cubic SrZrO3 (space group Pm-3m), +2% biaxial strain in the (111) plane by MACE-MPA-0 (machine-learned potential) => cell volume per atom 15.1 Å3/atom; vs observed: unstrained SrZrO3 (Pnma): volume = 13.79 Å³/atom (diffraction)